Computed values

r²SCAN+rVV10 predicts that Bi7Mg8 (P-3m1, #164) has an average volume per atom of 28.9 Å^3/atom.
r²SCAN gives SnBe2Ge2As2Te (P-4m2, #115) a bulk elastic modulus of 65 GPa.
r²SCAN predicts that ZrSc3O6 (P2_1/m, #11) has a magnetic moment per atom of 0.00 μ_B/atom.
HSE06 predicts that MgCN2 (R-3m, #166) has a calculated electronic band gap of 5.15 eV.
r²SCAN+rVV10 gives Zn2Cu2Rh2Ge (I4/mmm, #139) a bulk elastic modulus of 183 GPa.
r²SCAN gives Sn3PbO8 (Cmmm, #65) a calculated electronic band gap of 0.83 eV.
HSE06 predicts that MgSnO4H2 (P2_1/c, #14) has a calculated smallest valence-to-conduction band separation at the same k-point of 4.76 eV.
HSE06 predicts that GaCsO2 (I-42d, #122) has a calculated electronic band gap of 5.05 eV.
HSE06 predicts that β-GaSe (P6_3/mmc, #194) has a calculated smallest valence-to-conduction band separation at the same k-point of 1.81 eV and a bandgap calculated with spin–orbit coupling (SOC) of 1.78 eV. When GaSe (P63/mmc) is measured, the smallest direct gap is 1.97 eV (powder, diffuse reflectance) and the band gap is 2.0 eV.
HSE06 predicts that CsCl-type BaTe has a calculated smallest valence-to-conduction band separation at the same k-point of 1.71 eV.
r²SCAN+rVV10 predicts that YBa2RbTe4 (Cmmm, #65) has an average volume per atom of 40.4 Å^3/atom.
r²SCAN+rVV10 predicts that HgSO4 (Pmn2_1, #31) has a hydrogenic donor binding energy of 60.23 meV, a donor Bohr radius of 11.0 Å and a total (electronic + ionic) dielectric constant ε0 for screening of a point charge of 11.4.
r²SCAN+rVV10 gives TaRaO3 (Pm-3m, #221) an elastic shear modulus of 107 GPa and an elastic modulus of 272 GPa.
r²SCAN gives the (010) face of ordered LiMg0.3Zn0.7N (Pmn2_1, #31) an ionization energy of 3.85 eV.
the study of a defect (r²SCAN+rVV10, against HSE06's band edges) predicts that palladium at the silver position (Pd_Ag) in AlAg3Sb2S6 (R-3, #148) has an E_f(defect) at EF = (EV + EC)/2 for the most favorable chemical potentials of 0.58 eV.
HSE06 predicts that TiGa2KSbO8 (P4_2/m, #84) has a calculated electronic band gap of 4.05 eV.
r²SCAN predicts that InY3As2Te2 (P6_3/mmc, #194) has a weighted surface energy of the Wulff shape of 0.31 J/m^2, a dominant facet family's share of the equilibrium crystal shape (ECS) area of 71 %, a flatness of the equilibrium crystal habit of 5.17, a crystal elongation from the Wulff construction of 1 and a ΔEf (5 nm particle) of -1.360 eV/atom.
r²SCAN predicts that Ir3Ni3Ca2Sr (C2, #5) has an average volume per atom of 16.8 Å^3/atom.
r²SCAN predicts that the (310) surface of SrCu9Si4 (I4/mcm) has a specific surface energy of 1.54 J/m^2.
r²SCAN+rVV10 predicts that Ga3Cs3Te2S4 (C2/c, #15) has an average volume per atom of 33.8 Å^3/atom.
r²SCAN predicts that CoReP (Pnma, #62) has an elastic shear modulus of 136 GPa and an elastic modulus of 352 GPa.
r²SCAN predicts that Y2CoCuGa2 (Pmc21) has an enthalpy of formation of -0.51 eV/atom.
r²SCAN predicts that CuNi2Nb (I4/mmm, #139) has an elastic shear modulus of 65 GPa and an elastic modulus of 178 GPa.
r²SCAN predicts that Sn3HfO8 (Cmmm, #65) has an enthalpy of formation of -2.33 eV/atom.
r²SCAN predicts that WZnN2 (P6_3mc, #186) has an elastic shear modulus of 120 GPa and an elastic modulus of 314 GPa.
r²SCAN+D4 predicts that CdF2·2H2O (C222_1, #20) has an average volume per atom of 9.1 Å^3/atom.
r²SCAN+U predicts that a neutral oxygen vacancy (V_O) in Ta3Cu6La3Ba6O25 (Cmmm, #65) (at the O-rich extreme) has a ΔEf of -0.27 eV.
r²SCAN+rVV10 gives Ti5Ru10Sn2Si3 (C2/m) an enthalpy of formation of -0.83 eV/atom.
r²SCAN gives Al12CaBa8GeO24 (Pm-3m, #221) an average volume per atom of 19.6 Å^3/atom.
r²SCAN gives the (213) face of VAg2LiO4 (I-42m, #121) a specific surface energy of 0.62 J/m^2.
r²SCAN gives SnRuCo2Zr4Sc8Si2 (Immm, #71) a density of 5.09 g cm⁻³, an E_coh of 5.11 eV/atom and a total DOS at the Fermi energy of 0.436 per eV per atom.
r²SCAN+rVV10 predicts that Sc4GeTe4 (C2/m, #12) has a bulk elastic modulus of 51 GPa.